{"compound": "Tl2Se5", "space_group": "C2/m", "system": "(110) surface, slab thickness = 12.3 Å", "method": "WC", "remark": "doubtful: it includes the strain energy of another functional's geometry", "specific surface energy [J m-2]": 0.21}
{"compound": "ordered CsFe2Sb1.5P0.5", "space_group": "Amm2", "method": "AM05", "density of electronic states g(E) within roughly 0.4 eV on either side of the Fermi level [states/eV per atom]": 0.814, "spin polarisation of the electronic states near the Fermi level [%]": -50.16, "maximum spin magnetic moment on a single atom [μ_B]": 0.923}
{"compound": "CsLiTlBi", "space_group": "R3m", "system": "(11-20) surface, 7.3 Å film", "method": "BEEF-vdW", "electron affinity [eV]": 2.82}
{"compound": "Sr2In2O5", "space_group": "C2/m", "system": "(100) surface, 9.6 Å film", "method": "DFT (PBEsol)", "electron affinity [eV]": 2.77}
{"compound": "theta-Al2O3", "space_group": "C2/m", "system": "Pb replacing Al (Pb_Al) (6-fold site), substituted fraction x = 1/12", "method": "B3LYP", "calculated largest gap near E_F [eV]": 3.195, "calculated E_LUMO − E_HOMO [eV]": 1.416, "net spin magnetisation per cell [μ_B]": 0.993, "maximum spin magnetic moment on a single atom [μ_B]": 0.315, "measured": "undoped Al2O3 (θ, C2/m): band gap 7.4 eV"}
{"compound": "GeSe2", "space_group": "C2/m", "system": "P replacing Se (P_Se), substituted fraction x = 1/24", "method": "rVV10", "calculated largest gap near E_F [eV]": 0.358, "calculated E_LUMO − E_HOMO [eV]": 0.358, "measured": "undoped GeSe2 (amorphous): optical gap 2.24 eV (298 K, approximate)"}
{"compound": "CuBC4N4", "space_group": "P-43m", "method": "AM05", "calculated largest gap near E_F [eV]": 3.340, "calculated E_LUMO − E_HOMO [eV]": 3.340}
{"compound": "wurtzite ZnS", "space_group": "P63mc", "method": "GW (G0W0@r2SCAN)", "calculated largest gap near E_F [eV]": 3.576, "calculated E_LUMO − E_HOMO [eV]": 3.576, "measured": "band gap 3.91 eV (2H, 2 K, gap at Gamma)"}
{"compound": "InLaMg2Si", "space_group": "I4mm", "system": "(100) surface, slab thickness = 4.4 Å", "method": "AM05", "density of electronic states g(E) within roughly 0.2 eV on either side of the Fermi level [states/eV per atom]": 0.580}
{"compound": "Sn3Pd2RhYLa2", "space_group": "Amm2", "system": "(010) surface, slab thickness = 19.6 Å", "method": "HSE06 hybrid DFT", "remark": "doubtful: it includes the strain energy of another functional's geometry", "specific surface energy [J m-2]": 1.12}
{"compound": "FeSr2O3", "space_group": "Immm", "system": "(001) surface, slab thickness = 12.4 Å", "method": "HISS", "maximum spin magnetic moment on a single atom [μ_B]": 3.531}
{"compound": "Au4Al3", "space_group": "I4/mmm", "system": "(110) surface, 9.8 Å film", "method": "r2SCAN meta-GGA", "average nearest-neighbor distance [Å]": 2.606, "extent of the slab's atomic coordinates along the surface normal [Å]": 7.652, "shortest interatomic distance d_min [Å]": 2.556}
{"compound": "Pd6ScMg", "space_group": "P4/mmm", "system": "neutral antisite Sc on the Mg sublattice (Sc_Mg), 32-atom cell, chemical potentials of the pure elements", "method": "HSE06 hybrid DFT", "remark": "doubtful: it includes the strain energy of another functional's geometry", "E_f [eV]": -1.85}
{"compound": "LaPdZn11", "space_group": "P-1", "system": "In substituting for Zn (next to 1 Pd and 9 Zn), 1 in 22", "method": "DFT (PBEsol)", "substitution energy E_sub [eV]": 0.22}
{"compound": "AlCr4V", "space_group": "P4/mmm", "system": "(101) surface, slab thickness = 5.5 Å", "method": "DFT (PBEsol)", "magnetization M [Bohr magnetons per atom]": 0.01}
{"compound": "Cu2CdSiS4", "space_group": "I-42m", "system": "(100) surface, 5.4 Å film", "method": "r2SCAN meta-GGA", "VBM depth below vacuum [eV]": 5.74}
{"compound": "BiSc4Te2Se", "space_group": "P2/m", "system": "Sb replacing Bi (Sb_Bi), substituted fraction x = 1/4", "method": "BEEF-vdW", "density of electronic states g(E) within roughly 0.4 eV on either side of the Fermi level [states/eV per atom]": 0.624}
{"compound": "La3ZnIn2", "space_group": "P-3m1", "method": "DFT (PBEsol)", "V/N [Å³/atom]": 28.3}
{"compound": "CdO", "space_group": "P63/mmc", "method": "r2SCAN+D4+SOC", "calculated lowest direct bandgap [eV]": 0.392, "measured": "CdO (Fm-3m): smallest direct gap 2.28 eV (100 K, thermoreflectance)"}
{"compound": "Zn2CdS2Se", "space_group": "R3m", "system": "(11-20) surface, slab thickness = 5.9 Å", "method": "DFT-LDA", "VBM depth below vacuum [eV]": 6.19}
{"compound": "Pt3In", "space_group": "P63/mmc", "system": "neutral In vacancy, 24-atom cell", "method": "HSE06 hybrid DFT", "density of electronic states g(E) within roughly 0.4 eV on either side of the Fermi level [states/eV per atom]": 0.721}
{"compound": "Ba3Au2Ge4", "space_group": "C2/m", "system": "neutral He interstitial, 27-atom cell, from the pure elements", "method": "r2SCAN+SOC", "remark": "doubtful: it includes the strain energy of another functional's geometry", "E_f [eV]": 0.77}
{"compound": "InNbHfC", "space_group": "P-3m1", "system": "neutral vacancy on the C sublattice (V_C) (next to 6 Nb), supercell of 32 atoms", "method": "HSE06 hybrid DFT", "density of electronic states g(E) within roughly 0.4 eV on either side of the Fermi level [states/eV per atom]": 0.355}
{"compound": "MnCu2SiS4", "space_group": "I-42m", "method": "r2SCAN meta-GGA", "maximum spin magnetic moment on a single atom [μ_B]": 4.334, "measured": "MnCu2SiS4 (Pmn21): ordered moment 4.1 μB (for Mn, give or take 0.1, at 2 K, by neutron diffraction, on a powder)"}